Computed values

BaVCoAs$_{2}$ in P4/nmm, #129 by r²SCAN -> calculated bandgap 0.00 eV
Hg4O3Br in P-1 by HSE -> calculated bandgap 1.64 eV
rhombohedral aluminum carbide by HSE -> calculated bandgap 2.16 eV [lab value: band gap = 2.3 eV (single crystal, optical absorption)]
Sr$_{2}$BC$_{2}$N$_{2}$(CN) in P$\bar{1}$, #2 by r²SCAN -> calculated bandgap 1.10 eV
Hg$_{3}$TiS$_{2}$Cl$_{6}$ in P$\bar{3}$m1, #164 by HSE -> calculated bandgap 2.95 eV
Cs2HfTe3 in Cmcm by HSE -> calculated bandgap 1.60 eV
Na$_{3}$AuSe$_{2}$ in R$\bar{3}$c, #167 by HSE -> calculated bandgap 2.93 eV
SiO2 in I4132 by GGA-PBE -> calculated bandgap 5.46 eV [lab value: SiO2 (phase not stated): band gap = 9.0 eV (indirect)]
KMgBe$_{3}$F$_{9}$ in R3, #146 by DD-r2SCANH -> calculated bandgap 14.60 eV
TlLuTa2O8 in P2, #3 by HSE -> calculated bandgap 3.98 eV
Sc$_{2}$PtIn in P4/mmm, #123 by r²SCAN -> calculated bandgap 0.00 eV
Li$_{2}$ZnPb in F$\bar{4}$3m, #216 by r²SCAN -> calculated bandgap 0.00 eV